Calculated properties

epsilon-indium sulphide(0001), 5.9 Å thick film | PBE+D3(BJ) | electron affinity 4.61 eV
KCu3S2(100) (C2/m), 19.8 Å thick film | DFT (PBEsol) | electron affinity 3.14 eV
AlGa3N4, sheet | HSE06 hybrid DFT | electron affinity 2.40 eV
In3P2Sb(010) (Imm2), 19.4 Å thick film | AM05 | electron affinity 3.98 eV
Mg3Zn2O5(110) (I4/mmm), 4.2 Å thick film | WC | electron affinity 2.63 eV
orthorhombic tin(II) selenide (Pnma), nanosheet, N = 4 layers | rev-vdW-DF2 | electron affinity 3.88 eV [measured: SnSe (orthorhombic (GeS-type, Pnma)): electron affinity 4.03 eV ((100) face, photoemission plus optical absorption)]
Hg3O2Cl2(010) (P2_1/c), 10.6 Å thick film | DFT (PBE) (remark: doubtful: the cells may differ in a second way, such as a distortion that only some of them made, so their differences needn't come from the stated change) | electron affinity 5.23 eV
InAl2GaSe6 (Cm), nanosheet, layer count 1 | PBE+D3(BJ) (remark: doubtful) | electron affinity 5.28 eV
rock-salt ScN (Fm-3m), (001) surface, 11.2 Å film | r2SCAN meta-GGA | electron affinity 3.34 eV
Sn2SSe3 (P21/m), sheet, 2 layers | RPBE+D3 | electron affinity 4.89 eV
thallous iodide, slab cut parallel to the (110) plane, ca. 15 Å thick | r2SCAN meta-GGA | electron affinity 3.73 eV
Ge2SSe (Pmc2_1), nanosheet, N = 2 layers | DFT-LDA | electron affinity 3.70 eV